Computed values

Q: What does r2SCAN+U give for Mg2Fe3CrO8 (R-3m)?
A: The computed band gap is 1.9 eV.

Q: What does r2SCAN give for SrGaGe (P63/mmc, No. 194)?
A: The crystal density is 5.14 g/cc, the energy relative to competing phases is 26 meV atom⁻¹, the cohesive energy per atom is 3.45 eV atom⁻¹ and the DOS at EF is 0.34 per eV per atom.

Task: estimate the r2SCAN+rVV10 result for CaCdS2 (R-3m, No. 166).
Answer: crystal density 4.20 g/cc, energy relative to competing phases 40 meV atom⁻¹ and cohesive energy per atom 4.02 eV atom⁻¹

Task: estimate the HSE06 result for Zr2Co2BiSb (P-4m2, No. 115).
Answer: computed band gap 1.4 eV

Q: What does r2SCAN+rVV10 give for NaCrP2S6 (C2/c)?
A: The computed band gap is 1.9 eV.

Task: estimate the PBE result for SrBi2O6 (P-31m, No. 162).
Answer: crystal density 6.67 g/cc, energy relative to competing phases 12 meV atom⁻¹ and cohesive energy per atom 4.18 eV atom⁻¹

Task: estimate the HSE06 result for TlS (P21/c, No. 14).
Answer: computed minimum direct energy gap 1.85 eV
In the lab, TlS (TlS II, α-NaFeO2 type, R-3m) shows an optical gap of 1.0 eV (298 K, metastable high-pressure phase, measured at ambient pressure; approximate, ±0.1 eV, optical absorption).

Q: What does r2SCAN give for Ca3FeIrO6 (R-3c)?
A: The crystal density is 5.87 g/cc, the energy relative to competing phases is 54 meV atom⁻¹ and the cohesive energy per atom is 5.51 eV atom⁻¹.

Q: What does r2SCAN give for Co3In2Sn (P6/mmm, No. 191)?
A: The E_f is 0.0 eV atom⁻¹.

Task: estimate the PBE result for Os3Sn3Si4 (Im-3m).
Answer: volume per atom 18 Å³ per atom

Q: What does r2SCAN give for V3B2 (P4/mbm, No. 127)?
A: The crystal density is 5.93 g/cc, the energy relative to competing phases is -61 meV atom⁻¹, the cohesive energy per atom is 6.08 eV atom⁻¹ and the DOS at EF is 0.31 per eV per atom.
Measurements on it find a density of 5.75 g/cm³ (tetragonal, theoretical (X-ray) density).

Q: What does PBE give for Cs3PO4 (Pmmn, No. 59)?
A: The magnetic moment is 0.0 μB per atom.

Q: What does r2SCAN+rVV10 give for CaBr2 (I41/amd, No. 141)?
A: The E_f is -2.3 eV atom⁻¹.
Experimentally, CaBr2 (Pnnm) has a formation enthalpy of -683.7 kJ/mol (quoted from a thermochemical compilation).

Q: What does r2SCAN give for Pt2HfGa (Cmcm)?
A: The crystal density is 15.96 g/cc, the cohesive energy per atom is 6.18 eV atom⁻¹ and the DOS at EF is 0.219 per eV per atom.

Task: estimate the r2SCAN result for VMnCo2 (Fm-3m).
Answer: magnetic moment 1.5 μB per atom

Q: What does r2SCAN give for half-Heusler HfPdSn (F-43m)?
A: The crystal density is 10.63 g/cc, the energy relative to competing phases is -173 meV atom⁻¹ and the cohesive energy per atom is 5.36 eV atom⁻¹.